First-principles data

1. CaCu in Pm-3m: mBEEF ΔHf -0.04 eV per atom
2. C13H12N2O2 in #2, at 3 GPa: r2SCAN+D3(BJ) frequency of the lowest Γ-point optical mode (negative values denote imaginary frequencies) 69.55 cm-1
3. IrTl2BiO8 in Cmmm: SevenNet-l3i5 (machine-learned potential) Hill-averaged shear modulus GH 38.92 GPa, Hill-averaged Young's modulus 102.6 GPa, Poisson's ratio νH in the Hill approximation 0.319, isotropic aggregate VP 4.007 km s⁻¹, speed of sound (shear waves, polycrystal) 2.068 km s⁻¹, Debye characteristic temperature from elastic data 284.2 K
4. CdZn3Se2Te2 in R3m: GGA-PBEsol ΔHf -0.28 eV per atom
5. MgMnCu4Cd2 in #123: PET-OMat-S (machine-learned potential) ΔHf 0.04 eV per atom
6. Pt2PdMn3 in P3m1, spins ferromagnetic: v2-sregTM DOS near EF (about ±0.4 eV) 1.013 states/eV per atom, spin polarization P close to the Fermi level 21.09 %, highest spin moment of any atom 3.632 μ_B
7. HfTe5 (hafnium pentatelluride) in #63, -4.5% uniaxial strain along [100], other dimensions held: HSE06+D3(BJ) theoretical bandgap 0.00 eV; vs measured: unstrained HfTe5 (Cmcm): band gap = 0.01 eV (single crystal, 15 K, ARPES)
8. CS2 (carbon bisulfide) in #205, at 2 GPa: r2SCAN+D3(BJ) volume per atom 22.4 Å3/atom
9. RuPtCoAl3 in #99, +1.5% biaxial strain in the (001) plane: GGA-PBEsol volume per atom 13.2 Å3/atom
10. vacancy-ordered double perovskite cesium chlorostannate in #225: PET-OMat-S (machine-learned potential) Hill-averaged shear modulus GH 4.35 GPa, Hill-averaged Young's modulus 11.09 GPa, elastic stiffness c11 12.83 GPa, elastic stiffness c12 5.88 GPa, elastic stiffness c44 5.05 GPa, Poisson's ratio νH in the Hill approximation 0.275
11. PbMgZnSe3 in #156: B3LYP theoretical minimum direct band gap 2.547 eV
12. Cu2PdSn in #160, at 2.5 GPa: HSE06 theoretical bandgap 0.00 eV
13. Sc2In2AlN5 in R-3m, R-3m order with 0% unlike pairs: r²SCAN volume per atom 11.3 Å3/atom
14. Y2AuPd3 in P4mm: HSE12 frequency of the lowest Γ-point optical mode (negative values denote imaginary frequencies) 54.25 cm-1
15. AuAg5 in #12, at 16 GPa: HSEsol DOS near EF (about ±0.2 eV) 0.208 states/eV per atom
16. Ga6As3P2Sb in #8, +3% uniaxial strain along [001]: LC-ωPBE theoretical minimum direct band gap 5.075 eV, median energy of optical transitions 8.484 eV
17. ordered ScTe0.5S0.5 in #160, +2% biaxial strain in the (10-10) plane: PET-OMat-S (machine-learned potential) volume per atom 21.8 Å3/atom
18. Hg3Cd5S7Se in P3m1: PET-MAD-S 1.6 (machine-learned potential) volume per atom 26.1 Å3/atom
19. SrTi3O7 in P21/m, -2% uniaxial strain along [100]: GW (G₀W₀@HSE06) theoretical bandgap 4.69 eV
20. C5H13Cl3N2Zn in #4: SevenNet-0+D3(BJ) (machine-learned potential) volume per atom 10.4 Å3/atom; vs measured: volume = 11.21 Å³/atom (293 K, diffraction)
21. Au2CuIn in #139: PET-OMAD-S (machine-learned potential) compression modulus 123 GPa
22. MoMnIrGe in #216, -1% uniaxial strain along [001]: r²SCAN (remark: doubtful) theoretical bandgap 0.00 eV
23. Ti5Pt3 in #115: PET-MAD-S 1.6 (machine-learned potential) compression modulus 169 GPa
24. Si5GeC4 in Imm2, +2% uniaxial strain along [100]: r²SCAN DOS near EF (about ±0.2 eV) 0.069 states/eV per atom, ΔE vs. the undeformed cell 4.470 meV/atom, σ_uniaxial (tensile > 0) 6.230 GPa
25. CdSc2SiO6 in R3: MACE-MPA-0 (machine-learned potential) elastic stiffness c44 65.84 GPa, Poisson's ratio νH in the Hill approximation 0.298, isotropic aggregate VP 7.270 km s⁻¹, speed of sound (shear waves, polycrystal) 3.901 km s⁻¹, Debye characteristic temperature from elastic data 582.3 K
26. RbNa2Tl3I6 in #12: r²SCAN effective mass of electrons 0.43 m_0
27. Nb3Ru4Ti in #139: HISS compression modulus 268 GPa
28. ordered Mg0.4Hg0.4Zn0.2Se in #44, on the lattice of Mg2Cd2ZnSe5: HSE06 theoretical bandgap 1.63 eV
29. KPbTa2O6 in #225: GGA-PBEsol DOS near EF (about ±0.2 eV) 0.247 states/eV per atom
30. ThCuNO in #129: r²SCAN effective mass of electrons 0.33 m_0
31. AgZnTe2 in #122, +3% uniaxial strain along [110]: PET-OMat-S (machine-learned potential) volume per atom 30.7 Å3/atom
32. C6H4F4Cl2N2 in #2: HSE06+D3 volume per atom 13.3 Å3/atom